r²SCAN predicts that H_i[0] in hexagonal intermetallic Cu6ZnGa [No. 187] (24-atom host supercell) has a density of states within about 0.4 eV of the Fermi energy of 0.273 states/eV per atom.

GGA-PBEsol predicts that cubic intermetallic TiFe2Zn20 [No. 227] has a highest Γ-point phonon frequency of the simulation cell of 355.4 cm-1, a Hill-averaged Poisson ratio of 0.267, a vL (polycrystal) of 5.091 km/s, an isotropic aggregate VS of 2.870 km/s and a ΘD (elastic) of 397.6 K.

r²SCAN+rVV10 predicts that Ru substituting for Rh in BiRhF6 [R-3] (1 in 4) has a substitution energy of -0.01 eV.

r²SCAN0 predicts that Sb_S (next to 1 Pt and 2 Zr) in monoclinic ZrPt2S2Se4 [No. 8] (dopant: Sb, 12.5%) has a total magnetic moment per cell of 1 Bohr magnetons and a largest atomic spin magnetic moment of 0.300 Bohr magnetons.

optB86b-vdW gives Hf2Au2In [P42/mnm] a density of states within about 0.4 eV of the Fermi energy of 0.568 states/eV per atom.

GGA-PBEsol gives the (110) surface of CaMgYZn [P4mm] (7.6 Å film) a vacuum work function of 3.19 eV.

PET-OMat-S+D3(BJ) (machine-learned potential) predicts that P_C (site 2 of 2) in orthorhombic C3N [No. 65] (sublattice concentration 1/24) has a substitution energy of 3.08 eV.

GGA-PBEsol gives O_i[0] in orthorhombic zirconium titanium molybdenum silicide ZrTiMo2Si4 [No. 25] (supercell size: 32 atoms, reference: pure elements) a ΔEf of -3.33 eV.

PBEsol+D3(BJ) predicts that a (100) film of K2CdGeSe4 (approximately 8 Å thick, indexed in the ordered unit cell, with Te on the outermost Se sites) has an electron affinity χ of 3.58 eV.

r²SCAN predicts that Ga_i[0] in monoclinic Ga2Al2AsSb3 [No. 8] (48-atom host supercell) has a largest atomic shift in the host crystal of 0.146 Å.

GGA-PBEsol gives rhombohedral intermetallic HfZrCrMn3 [No. 160] a volume of 13.9 Å3/atom.

GGA-PBEsol predicts that Cu_Mg[0] (6-fold site) in rhombohedral magnesium cobalt copper oxide Mg2Co3CuO8 [No. 160] (28-atom host supercell) has a total magnetic moment per cell of 1 Bohr magnetons and a largest atomic spin magnetic moment of 0.444 Bohr magnetons.

r²SCAN gives a (100) film of intermetallic Rh6CoPt2 (approximately 11 Å thick, indexed in the ordered unit cell, with Ru on the outermost Rh sites) (remark: doubtful) a vacuum work function of 4.53 eV.

HSE predicts that the (010) surface of PtNi2Cu3 [Cm] (5.2 Å film) has a net spin moment of 0.33 Bohr magnetons per atom.

HSEsol predicts that a neutral Mg vacancy in BaMgPt2Zn [I-4m2] (25-atom cell) has a density of states within about 0.4 eV of the Fermi energy of 0.265 states/eV per atom.

r²SCAN predicts that Cu_Cd (site 1 of 3) in triclinic magnesium cadmium mercury sulfide MgCd3Hg3S7 [No. 1] (sublattice concentration 1/6) (remark: doubtful: the moment doesn't fit the electron count, so bands are partly filled on this k-mesh) has a total magnetic moment per cell of 0.588 Bohr magnetons and a largest atomic spin magnetic moment of 0.227 Bohr magnetons.

GGA-PBEsol predicts that tetragonal intermetallic Nb5Mo4Fe [No. 123] has a lowest zone-centre optic mode frequency (negative when imaginary) of 50.19 cm-1.

HSE12s gives the (001) surface of orthorhombic intermetallic TiCoAl [No. 63] (4.0 Å thick layer) a density of states within about 0.2 eV of the Fermi energy of 0.839 states/eV per atom.

GGA-PBEsol gives the (100) surface of tetragonal holmium ruthenium germanide HoRu2Ge2 [No. 139] (8.4 Å thick layer) a vacuum work function of 4.34 eV.

r²SCAN gives the (110) surface of LiCdBO3 [P-1] (4.4 Å film) a specific surface energy of 0.86 J m⁻².

GGA-PBEsol predicts that Y_Sr in monoclinic intermetallic Sr2Ca2Au [No. 12] (sublattice concentration 1/12) (remark: doubtful: the cells may differ in a second way, such as a distortion that only some of them made, so their differences needn't come from the stated change) has a substitution energy of 0.41 eV.

HSE gives a neutral P vacancy (site 6 of 8) in In2Ga5AlP8 [P3m1] (48-atom cell) a theoretical HOMO-LUMO energy gap ΔEHL of 0.000 eV and a largest atomic spin magnetic moment of 0.116 Bohr magnetons.

r²SCAN predicts that v_In[0] (site 4 of 6) in monoclinic In6AlP2As5 [No. 8] (42-atom host supercell) has an average outward displacement of the defect's nearest neighbors of -0.224 Å and a largest atomic shift in the host crystal of 0.449 Å.

BEEF-vdW predicts that the (10-10) surface of hexagonal intermetallic Au7Cu2 [No. 189] (6.7 Å thick layer) has a density of states within about 0.2 eV of the Fermi energy of 0.280 states/eV per atom.

HSE gives Na3CrO4 [I-42m] (remark: doubtful: it includes the strain energy of another functional's geometry) an E_form of -1.77 eV/atom.

mBEEF predicts that Cd_Ag (next to 4 Ag and 8 Al) in tetragonal intermetallic Ag3Al5 [No. 115] (sublattice concentration 1/12) (remark: doubtful: it includes the strain energy of another functional's geometry) has a substitution energy of 0.54 eV.

PET-OMat-S (machine-learned potential) gives the (10-10) surface of rhombohedral MgPb3S2Se2 [No. 166] (5.9 Å thick layer) a specific surface energy of 0.36 J m⁻².

r²SCAN predicts that Nb_Ti in Ti2InN MAX phase (sublattice concentration 1/16) has a lattice parameter a of 3.074 Å, a unit cell dimension c of 14.09 Å, an average nearest-neighbor distance at the 3-coordinate dopant site of 2.177 Å and a lattice volume change on a per-atom basis of 0.411 %.

r²SCAN+SOC predicts that the (010) surface of monoclinic lead tin sulfide Pb3SnS4 [No. 12] (4.1 Å thick layer) (remark: doubtful: it includes the strain energy of another functional's geometry) has a specific surface energy of 0.15 J m⁻².

r²SCAN gives a neutral O vacancy (site 2 of 3) in Lu2Ge2O7 [C2/m] (33-atom cell) a largest atomic shift in the host crystal of 0.256 Å.

DFT-LDA predicts that the (100) surface of BaIn2Te4 [I422] (4.2 Å film) has an electron affinity χ of 3.97 eV.

PBE0@PBE predicts that rock-salt silver chloride has a theoretical bandgap energy of 3.12 eV. In the lab, it shows a band gap of 3.0 eV.